TlScS<sub>2</sub> (space group No. 194) by GGA-PBE => calculated E<sub>g</sub>^dir 1.68 eV
Fr<sub>4</sub>TlBr<sub>5</sub> (space group No. 166) by HSE06 hybrid DFT => calculated E<sub>g</sub>^dir 4.52 eV
MgMn<sub>4</sub>Se<sub>5</sub> (space group No. 194) by HSE06 hybrid DFT => calculated E<sub>g</sub>^dir 2.89 eV
NaVN2 (space group I-42d) by HSE06 hybrid DFT => calculated E<sub>g</sub>^dir 2.55 eV
KV<sub>4</sub>O<sub>5</sub> (space group No. 1) by r²SCAN+U => calculated E<sub>g</sub>^dir 0.64 eV
Cs<sub>2</sub>SrV<sub>4</sub>O<sub>12</sub> (space group No. 123) by r²SCAN+rVV10 => calculated E<sub>g</sub>^dir 3.02 eV
rock-salt RbBr (space group Fm-3m) by HSE06 hybrid DFT => calculated E<sub>g</sub>^dir 5.53 eV [expt.: band gap 7.4 eV (rocksalt)]
LaSiTe<sub>3</sub> (space group No. 148) by HSE06 hybrid DFT => calculated E<sub>g</sub>^dir 1.73 eV
In2Te3 (space group Imm2) by HSE06 hybrid DFT => calculated E<sub>g</sub>^dir 0.98 eV [expt.: In2Te3 (F-43m): smallest direct gap 1.14 eV (298 K)]
β-LiVO(PO<sub>4</sub>) by r²SCAN+U => calculated E<sub>g</sub>^dir 1.78 eV
TlMn<sub>3</sub>O<sub>6</sub> (space group No. 63) by r2SCAN meta-GGA => calculated E<sub>g</sub>^dir 0.68 eV
KCrSe<sub>2</sub> (space group No. 166) by HSE06 hybrid DFT => calculated E<sub>g</sub>^dir 2.18 eV
Cs<sub>2</sub>CuSb (space group No. 63) by HSEsol => calculated E<sub>g</sub>^dir 1.52 eV, calculated band gap with SOC 1.42 eV, D<sub>calc</sub> 4.71 g/cm^3, energy above the lowest-energy combination of other phases 11 meV per atom
CsMgF<sub>3</sub> (space group No. 194) by HSE06 hybrid DFT => calculated E<sub>g</sub>^dir 8.97 eV
half-Heusler LiCaAs by HSE06 hybrid DFT => calculated E<sub>g</sub>^dir 2.84 eV
CsMgSb (space group No. 194) by HSE06 hybrid DFT => calculated E<sub>g</sub>^dir 1.46 eV
K<sub>3</sub>CrO<sub>4</sub> (space group No. 5) by r²SCAN+U => calculated E<sub>g</sub>^dir 0.81 eV
BeCl<sub>2</sub> (space group No. 217) by r²SCAN0 => calculated E<sub>g</sub>^dir 9.23 eV, D<sub>calc</sub> 0.60 g/cm^3, energy above the lowest-energy combination of other phases 22 meV per atom [expt.: BeCl2 (phase not stated): density 1.9 g/cm³ (298 K)]
Tl2HfBr6 (space group P4/mnc) by HSE06 hybrid DFT => calculated E<sub>g</sub>^dir 4.15 eV
Hg<sub>3</sub>SO<sub>4</sub> (space group No. 2) by HSE06 hybrid DFT => calculated E<sub>g</sub>^dir 2.78 eV
scheelite-type ZrSiO<sub>4</sub> by PBE0 => calculated E<sub>g</sub>^dir 6.92 eV, D<sub>calc</sub> 5.19 g/cm^3, energy above the lowest-energy combination of other phases 76 meV per atom [expt.: density 5.16 g/cm³ (reidite, scheelite type)]
chalcopyrite-type BeSiP<sub>2</sub> by HSE06 hybrid DFT => calculated E<sub>g</sub>^dir 1.85 eV, D<sub>calc</sub> 2.48 g/cm^3
TlErS<sub>2</sub> (space group No. 166) by HSE06 hybrid DFT (remark: 4f levels left out) => calculated E<sub>g</sub>^dir 3.25 eV
GeI<sub>2</sub> (space group No. 227) by HSE06 hybrid DFT => calculated E<sub>g</sub>^dir 3.01 eV [expt.: GeI2 (P-3m1): band gap 2.59 eV (optical measurement)]